DFT results

In4Al2PAs5 (P3m1) by mBEEF → mean atomic volume 26 Å³/atom
trigonal BAl₅N₄P₂ (P3m1) by r²SCAN → mean atomic volume 12 Å³/atom
hexagonal AgNb₂C (P6₃/mmc) by MS-PBEl → mean atomic volume 15 Å³/atom
orthorhombic ordered ZnSe₀.₅Te₀.₅ (Pmmn) by GGA-PBEsol → mean atomic volume 20 Å³/atom
rutile GeO₂ (P4₂/mnm) by optB88-vdW → mean atomic volume 10 Å³/atom; vs observed: volume = 9.21 Å³/atom (diffraction)
orthorhombic NaSe (Immm) by BLYP → mean atomic volume 27 Å³/atom
LaPtBiO6 (P312) by r²SCAN+rVV10 → mean atomic volume 14 Å³/atom
W2Co3Al (Cmmm), -1.2% biaxial strain in the (001) plane by GGA-PBEsol → mean atomic volume 12 Å³/atom
triclinic Cu₂TlCsBr₃Cl (P1), (001) in-plane biaxial strain of +2.4% by GGA-PBEsol → mean atomic volume 33 Å³/atom
LiTaSe3 (R3c) by GGA-PBEsol → mean atomic volume 21 Å³/atom
Hf2WAl3 (R-3m) by rev-vdW-DF2 → mean atomic volume 17 Å³/atom
tetragonal BiCu₂LiS₄ (I4̄2m) by r²SCAN+SOC → mean atomic volume 21 Å³/atom
tetragonal CuNa₂LiO₂ (I4/mmm) by r²SCAN → mean atomic volume 14 Å³/atom
monoclinic Ta₂VTiC₄ (P2/m) by r²SCAN → mean atomic volume 10 Å³/atom
tetragonal NiRh₅ (P4/mmm), [001] axis strained uniaxially by -1% by AM05 → mean atomic volume 13 Å³/atom
Ba3Ti2S7 (I4/mmm) by r²SCAN → mean atomic volume 24 Å³/atom
SnGe5N8 (F-43m), -0.8% biaxial strain in the (001) plane by r²SCAN → mean atomic volume 10 Å³/atom
cubic ZnLa (Pm3̄m) by LDA → mean atomic volume 24 Å³/atom; vs observed: volume = 26.37 Å³/atom (diffraction)
tetragonal Sn₂PtFeNb₂ (I4̄2d), (100) in-plane biaxial strain of -3% by PET-OMat-S (machine-learned potential) → mean atomic volume 19 Å³/atom
orthorhombic Mo₇Ta (Cmmm) by HSE06 → mean atomic volume 16 Å³/atom
tetragonal PtWZr₆ (I4/mmm), [110] axis strained uniaxially by -0.8% by PET-MAD-S 1.6 (machine-learned potential) → mean atomic volume 21 Å³/atom
zinc blende InP by BLYP → mean atomic volume 28 Å³/atom; vs observed: volume = 25.41 Å³/atom (diffraction)
LuScAu2O6 (P2/m) by r²SCAN → mean atomic volume 13 Å³/atom
MgZn2O3 (I-4m2), at 15 GPa by rSCAN → mean atomic volume 11 Å³/atom
ZnGa2SnAs4 (I-42m) by LDA → mean atomic volume 23 Å³/atom
Pb4F4I3Br (I4mm) by vdW-DF3-opt1 → mean atomic volume 25 Å³/atom
1T-TiSe₂, [112̄0] axis strained uniaxially by +2.4% by LDA → mean atomic volume 20 Å³/atom; vs observed: unstrained TiSe2 (P-3m1): volume = 21.60 Å³/atom (diffraction)
chalcopyrite BeSiN₂, (100) in-plane biaxial strain of +0.75% by r²SCAN → mean atomic volume 8 Å³/atom; vs observed: unstrained BeSiN2 (Pna21): volume = 8.36 Å³/atom (diffraction)
monoclinic AgNaO₂ (C2/c) by r²SCAN → mean atomic volume 15 Å³/atom
monoclinic Ga₄MgO₇ (C2/c), pressure: 6 GPa by GGA-PBEsol → mean atomic volume 12 Å³/atom
tetragonal SnCd₂SiAs₄ (I4̄2m), [100] axis strained uniaxially by +1.2% by HSE12s → mean atomic volume 26 Å³/atom
tetragonal Ta₃Ti (P4/nmm) by HSE06 → mean atomic volume 18 Å³/atom